First-principles data

Task: estimate the r²SCAN on r²SCAN+rVV10 geometries result for a free-standing (011) film of 7 cation layers cut from antipolar orthorhombic (Pbca) ZrO2 (indexed on a 10.1 × 5.3 × 5.1 Å cell, bare) (remark: not checked against measurements).
Answer: γ_surf (mean of both faces) 1.70 J m-2, ΔE_tot w.r.t. the bulk P21/c phase 598.6 meV per cation, bulk energy difference ΔE, parent phase minus monoclinic (P21/c) phase 39.8 meV per cation and abs(E_vac(top face) − E_vac(bottom face)) 0.00 eV

Q: What does PBEsol on r²SCAN+rVV10 geometries give for a free-standing (100) nanosheet of β-Ga₂O₃ (C2/m) containing 6 layers of cations (Miller indices referred to a 12.2 × 3.0 × 5.8 Å cell, 2×1 surface cell, 1 NH₃ adsorbed per 35 Å² cell on each surface) (remark: not checked against measurements)?
A: The γ_surf (mean of both faces, relative to the crystal and free NH3 at 0 K) is 0.22 J m-2, the energy relative to the bulk β (C2/m) phase and free NH3 at 0 K is 41.2 meV per cation and the total-energy change on adsorption per NH₃ added to the pristine slab (negative if stabilizing) is -0.807 eV.

Task: estimate the one-shot HSE06 on r²SCAN+rVV10 orbitals and geometries result for a free-standing (001) film of 12 cation layers cut from rutile (P42/mnm) TiO2 (bare) (remark: not checked against measurements).
Answer: γ_surf (mean of both faces) 1.33 J m-2

Q: What does r²SCAN on r²SCAN+rVV10 geometries give for a free-standing (111) film of 4 cation layers cut from cubic (Fm-3m) HfO2 (bare, held to its symmetry) (remark: not checked against measurements; keeps its phase only while its symmetry is held)?
A: The γ_surf (mean of both faces) is 1.09 J m-2, the ΔE_tot w.r.t. the bulk P21/c phase is 606.1 meV per cation and the abs(E_vac(top face) − E_vac(bottom face)) is 0.00 eV.

Task: estimate the optB88-vdW//rev-vdW-DF2 result for the tetragonal platinum silicide Pt₂Si (103) surface in I4/mmm, #139 (outer planes as cut: Pt/Si/Pt/Pt at depths of 0.0/0.4/0.9/1.8 Å, axes: 4.0 × 4.0 × 6.0 Å) (remark: not checked against measurements).
Answer: γ_surf 1.72 J m-2

Task: estimate the PBEsol on r²SCAN+rVV10 geometries result for a T-phase (P42/nmc) Hf₀.₅Zr₀.₅O₂ (110) film with 4 layers of metal ions and vacuum on both sides (indices w.r.t. 3.6×3.6×5.2 Å cell, alt. Hf/Zr planes, clean, symmetry locked) (remark: not checked against measurements; keeps its phase only while its symmetry is held).
Answer: γ_surf (mean of both faces) 2.07 J m-2, ΔE_tot w.r.t. the bulk P21/c phase 952.2 meV per cation and abs(E_vac(top face) − E_vac(bottom face)) 0.00 eV

Task: estimate the r²SCAN+rVV10 on rescaled PBEsol geometries result for the (132) surface of Al3Sc (L12 structure, unreconstructed, vicinal to (111), lowest-energy edge termination in PBEsol at midway chemical potentials, whose least coordinated atom is Sc with 6 neighbours, with 0.33 more Sc atoms per period than the crystal and its terraces would have) (remark: not checked against measurements).
Answer: γ_surf (chemical potentials midway between the pure elements' limits) 1.76 J m-2

Q: What does r²SCAN on r²SCAN+rVV10 geometries give for an isolated GaN(112̄0) slab of 5 cation planes built from the P6_3mc wurtzite phase (clean slab) (remark: not checked against measurements)?
A: The γ_surf (mean of both faces) is 1.97 J m-2, the energy relative to bulk wurtzite (P63mc) is 704.0 meV per cation and the abs(E_vac(top face) − E_vac(bottom face)) is 0.00 eV.

Q: What does r²SCAN on r²SCAN+rVV10 geometries give for free-standing α-Al₂O₃ in the corundum structure (R3̄c, (0001) slab, thickness = 8 cation layers) (indexing cell 4.8 Å × 4.8 Å × 13.0 Å, O-to-NH substitution density of 1 per 20 Å² per side) (remark: not checked against measurements)?
A: The γ_surf (mean of both faces, relative to the crystal and free NH3 and H2O at 0 K) is 3.23 J m-2, the energy relative to the bulk α (corundum, R-3c) phase and free NH3 and H2O at 0 K is 492.6 meV per cation and the formation energy per NH replacing one O of the pristine slab, using NH₃ and producing H₂O (negative if favorable) is 1.602 eV.

Q: What does LDA on rescaled PBEsol geometries give for the cubic Mo (501) surface in Im3̄m, #229 (vicinal to (100), no surface reconstruction) (remark: not checked against measurements)?
A: The γ_surf is 3.66 J m-2.
When Mo (Im-3m) is measured, the mean surface energy is 3 J/m².